Calculated properties

Q: What does r2SCAN give for PdInSn in P4mm (at 4 GPa)?
A: The cell volume per atom is 20.1 Å³/atom.

Q: What does PBEsol give for InGaZnO<sub>4</sub> (indium gallium zinc oxide) in R3m, rhombohedral ((11-20) plane strained biaxially by -3%)?
A: The cell volume per atom is 11.4 Å³/atom.

Q: What does r2SCAN give for Eu<sub>3</sub>SnZnTe<sub>5</sub> in R3m, rhombohedral?
A: The cell volume per atom is 32.4 Å³/atom.

Q: What does PBEsol give for Pt4GeTe5 in R-3m (+2.4% biaxial strain in the (11-20) plane)?
A: The cell volume per atom is 22.0 Å³/atom.

Task: estimate the PET-MAD-S 1.6 (machine-learned potential) result for MgSnAs<sub>2</sub> in Cm, monoclinic.
Answer: cell volume per atom 27.9 Å³/atom

Task: estimate the HSEsol result for Sc<sub>4</sub>CSb<sub>2</sub> in I4/mmm, tetragonal.
Answer: cell volume per atom 20.3 Å³/atom

Q: What does PBEsol give for Tl<sub>2</sub>AsBi in I-42d, tetragonal ((110) plane strained biaxially by +2.4%)?
A: The cell volume per atom is 35.9 Å³/atom.

Experimentally, InAs (F-43m) has a volume of 27.79 Å³/atom (diffraction).
Task: estimate the TM result for wurtzite InAs in P63mc.
Answer: cell volume per atom 28.1 Å³/atom

In the lab, unstrained Ga2O3 (C2/m) shows a volume of 10.44 Å³/atom (273 K, diffraction).
Task: estimate the r²SCAN+D3(BJ) result for Ga<sub>2</sub>O<sub>3</sub> (gallia) in Pnma, orthorhombic (+1.5% [100] uniaxial strain).
Answer: cell volume per atom 11.4 Å³/atom

Task: estimate the PBEsol result for Sr<sub>2</sub>Bi<sub>2</sub>S<sub>7</sub> in Imma, orthorhombic.
Answer: cell volume per atom 25.8 Å³/atom

Task: estimate the PBEsol result for Pd<sub>3</sub>Zn in Cmmm, orthorhombic.
Answer: cell volume per atom 14.2 Å³/atom

Q: What does MACE-MPA-0 (machine-learned potential) give for FeCo<sub>3</sub>Pd<sub>3</sub> in Imm2, orthorhombic (pressure: 4 GPa)?
A: The cell volume per atom is 13.0 Å³/atom.

Q: What does r2SCAN give for Hf<sub>3</sub>Ir<sub>2</sub>PdZnIn<sub>2</sub> in Amm2, orthorhombic?
A: The cell volume per atom is 17.9 Å³/atom.

Task: estimate the r2SCAN result for Pt<sub>5</sub>SnSb in P4/mmm, tetragonal (pressure: 3 GPa).
Answer: cell volume per atom 17.4 Å³/atom

Q: What does r2SCAN give for Ta<sub>2</sub>WCo<sub>5</sub> in Pmmm, orthorhombic (pressure: 12 GPa)?
A: The cell volume per atom is 12.0 Å³/atom.

Q: What does PBEsol give for NdNi4Cu in Cmmm (-1.5% biaxial strain in the (001) plane)?
A: The cell volume per atom is 13.2 Å³/atom.